Simulation summary

In experiments on As2Ba4O (I4/mmm), a = 5.125 Å. anti-Ruddlesden–Popper As₂Ba₄O [I4/mmm] was studied in DFT-PBEsol, where its lattice constant a equals 5.152 Å, its lattice constant c equals 17.13 Å, its density equals 5.222 g/cm³ and its mean distance to the nearest neighbour equals 2.889 Å.
Within DFT-r2SCAN, cubic gold dioxide [Fd3̄m] (remark: doubtful) is found to have a density of states within about 0.4 eV of the Fermi level of 0.877 states/eV per atom.
Within SCAN, monoclinic CGe₃Si₃Sn [Cm] (-1% [100] uniaxial strain) is found to have a calculated smallest direct gap of 0.447 eV.
Within PBE+D3(BJ), hexagonal Ga₂SeTe [P6̄m2] (-3% biaxial strain parallel to (0001)) is found to have an electron effective mass of 0.28 m_e.
BeCd2 [Amm2] was studied in DFT-PBE, where its density of states within about 0.2 eV of the Fermi level equals 0.264 states/eV per atom.
trigonal Fe₂Mn [P3̄m1] was studied in DFT-PBEsol, where its volume equals 10.7 Å³/atom.
Within PET-OMAD-S (machine-learned potential), cubic Ge₇Si [P4̄3m] (-0.8% biaxial strain parallel to (111)) (remark: without LO-TO splitting) is found to have a highest zone-center phonon of 377 cm-1.
orthorhombic As₂B₄NP [Pmm2] was studied in DFT (LDA) (remark: doubtful: it includes the strain energy of another functional's geometry), where its formation energy equals 0.23 eV/atom.
trigonal Cl₉Rb₃Sb₂ [P321] (at the lattice parameters of Cs₃Sb₂Cl₉) was studied in DFT-PBEsol, where its hole mass (harmonic mean over directions) equals 0.829 m_e.
Ta2ZnSn [Pmmm] (+1.6% biaxial strain in the (001) plane) was studied in DFT-PBE, where its longest distance from Ta to its first shell of neighbours equals 3.031 Å and its strain normal to the (001) plane equals -0.833 %.
rhombohedral rhenium ditelluride [R3m] was studied in DFT (LDA), where its formation energy equals 0.18 eV/atom.
Within PBE+rVV10L, orthorhombic GeS₂Sn [Pmc2₁] (at the lattice parameters of SnGeSe₂) is found to have a calculated band gap of 1.37 eV.
trigonal As₄Si₃ [P31c] (-2.4% biaxial strain parallel to (0001)) was studied in DFT-PBEsol, where its lowest optical phonon at the zone centre (negative if imaginary) equals 46.40 cm⁻¹.
Within SevenNet-0 (machine-learned potential), monoclinic CO₈Si₃ [C2] is found to have a shear modulus (Hill average) of 47.75 GPa and a Young's modulus (Hill average) of 93.69 GPa.
In experiments on unstrained Fe0.5Ni0.5 (alloy, Fm-3m), the ordered moment is 2.6 μB (for Fe, neutron diffraction and magnetometry). tetrataenite (FeNi) ((001) in-plane biaxial strain of +1%, no out-of-plane cell relaxation) was studied in DFT-r2SCAN, where its density of states within about 0.2 eV of the Fermi level equals 0.646 states/eV per atom, its mean Fermi velocity equals 4.735 10⁵ m/s, its spin polarisation near the Fermi level equals -54.73 %, its largest spin moment on one atom equals 2.947 μB, its energy relative to the unstrained cell equals 2.184 meV/atom and its mean in-plane stress, positive in tension equals 3.820 GPa.
orthorhombic Hg₃SeTe₂ [Imm2] was studied in DFT (LDA), where its volume equals 31.9 Å³/atom.
Within MACE-MPA-0 (machine-learned potential), rhombohedral GaO₃Sc [R32] is found to have a lowest optical phonon at the zone centre (negative if imaginary) of 156.1 cm⁻¹.
Within DFT-PBE, orthorhombic Co₇Fe₂MnPt₂ [Pmm2] (shear strain of +3% between the [100] and [010] directions) is found to have a calculated band gap of 0.00 eV.
Within PET-OMat-S (machine-learned potential), trigonal Pb₂SeTe₂Zn [P3̄m1] (remark: without LO-TO splitting) is found to have a highest zone-center phonon of 144 cm-1.
Within RPBE, hexagonal Co₃Ge₂SiTi₃ [P6̄] (shear strain of +4.5% between the [112̄0] and [11̄00] directions) is found to have a density of states within about 0.2 eV of the Fermi level of 0.753 states/eV per atom.
4H-silver (+0.75% [11̄00] uniaxial strain) was studied in EAM (force field), where its lowest optical phonon at the zone centre (negative if imaginary) equals 49.35 cm⁻¹.
hexagonal S₄SnW [P6̄m2] was studied in DFT-HSE06 (remark: doubtful: the step to a band edge, which was taken from another method's bands, may not hold here), where its calculated band gap equals 0.53 eV.
hexagonal gallium phosphide was studied in PBE+D3(BJ), where its energy relative to the zinc blende structure equals 9.67 meV/atom.
Within EAM (force field), L11 NiCu [R-3m] (+2% biaxial strain in the (0001) plane) is found to have an energy relative to the unstrained cell of 8.492 meV/atom and a mean in-plane stress, positive in tension of 5.643 GPa.